Simulation summary

compound, symmetry, case, functional, computed band gap E_g [eV], experiment
BaS₃ (barium trisulfide), "P-42₁m, tetragonal", -1% biaxial strain in the (110) plane, HSE06@PBE, 2.36, "BaS3 (P-421m): band gap 2.51 eV (nanostructure, diffuse reflectance)"